We ran rev-vdW-DF2 on FeTeCl₇ (P1) (at 4 GPa) and found that its volume per atom is 23 Å^3/atom. Experimentally, FeTeCl7 (P1) at ambient pressure has a volume of 29.35 Å³/atom (diffraction).

We ran DFT-PBEsol on Zr₂Ag (I4/mmm) and found that its near-Fermi-level density of states (DOS, window half-width ≈ 0.2 eV) is 0.660 states/eV per atom and its mean carrier speed at the Fermi energy is 4.049 10⁵ m/s.

When NbC (niobium(IV) carbide) (P6₃/mmc) is calculated with DFT-r2SCAN, the volume per atom is 11 Å^3/atom. Experimentally, NbC (Fm-3m) has a volume of 11.16 Å³/atom (diffraction).

We ran DFT-PBEsol on TaTiCo₆ (Pmm2) and found that its volume per atom is 12 Å^3/atom.

When Bi2TeO6 (Aea2) (-0.75% biaxial strain in the (001) plane) is calculated with DFT-r2SCAN, the effective mass of electrons is 0.49 m_0.

When CO₂ (carbon dioxide) (Pbcn) is calculated with r2SCAN+D3(BJ)-ATM, the ΔEf is -1.4 eV atom⁻¹.

When CsOsF₆ (caesium hexafluoroosmate(V)) (R3̄m) is calculated with OFR2, the net spin moment is 0.4 Bohr magnetons per atom.

When ferroelectric lithium metatantalate (R3c) (+3.38% shear strain between [0001] and [11-20]) is calculated with DFT-r2SCAN, the energy relative to the unstrained structure is 3.631 meV per atom and the σ_shear is 3.320 GPa.

When Fr₂PdH₄ (I4/mmm) is calculated with PET-MAD-S 1.6 (machine-learned potential), the bulk modulus B0 is 11 GPa.

We ran DFT-PBEsol on Pd8TeSe (C2) and found that its near-Fermi-level density of states (DOS, window half-width ≈ 0.2 eV) is 0.691 states/eV per atom.

We ran DFT-PBEsol on chalcopyrite cadmium tin diphosphide (-3% biaxial strain in the (001) plane) and found that its energy relative to the unstrained structure is 13.97 meV per atom and its average in-plane stress (σxx + σyy)/2 (tensile > 0) is -2.718 GPa.

We ran DFT-HSE06 on alpha-molybdic oxide (-0.8% biaxial strain in the (100) plane) and found that its theoretical E_gap is 3.1 eV. As measured, unstrained MoO3 (orthorhombic alpha-MoO3, Pnma) has a band gap of 3.2 eV.